At the r2SCAN meta-GGA level, TaCrP (tantalum chromium phosphide) [#62] shows a theoretical bandgap of 0.0 eV.

According to PBE0, LiSrF3 [R-3c] has a theoretical bandgap of 10.5 eV.

At the rev-vdW-DF2 level, Mg(OH)₂·H₂O [#1] shows a theoretical bandgap of 4.1 eV.

At the r2SCAN meta-GGA level, CsLiZrF₆ (cesium lithium zirconium fluoride) [#149] shows a theoretical bandgap of 7.7 eV.

According to r²SCAN+D4, GeAsTe [R3m] has a theoretical bandgap of 0.0 eV.

According to DFT (PBE), CaSeO₃ [#198] has a theoretical bandgap of 4.5 eV.

According to DD-RSH-CAM with spin-orbit coupling, Fr3AlCl6 [R-3c] has a theoretical bandgap of 7.9 eV.

According to HSE06 with spin-orbit coupling, Cs3Au3P2 [R-3m] has a theoretical bandgap of 1.7 eV.

At the r2SCAN meta-GGA level, CsAcHgTe3 [Cmcm] shows a theoretical bandgap of 1.4 eV.

At the r2SCAN meta-GGA level, LiLuO2 [Pmmn] (no spin) shows a theoretical bandgap of 4.7 eV.

At the r2SCAN meta-GGA level, CaO₂ (calcium oxide) [#15] shows a theoretical bandgap of 3.7 eV.

At the HSE06 hybrid DFT level, BaFe₂S₃ (barium iron sulfide) [#63] shows a theoretical bandgap of 2.1 eV. When it is measured, the band gap is 0.16 eV (Arrhenius fit of resistivity).

At the HSE06 hybrid DFT level, BiBO₃ [#161] shows a theoretical bandgap of 4.0 eV.

According to HSE06 hybrid DFT, AcTaO₄ (actinium tantalum oxide) [#13] has a theoretical bandgap of 5.6 eV.

At the r²SCAN+rVV10 level, LiMnSbTe3 [Cm] shows a theoretical bandgap of 0.8 eV.

According to r²SCANh, Na₂GeOSe₂ [#36] has a theoretical bandgap of 2.9 eV.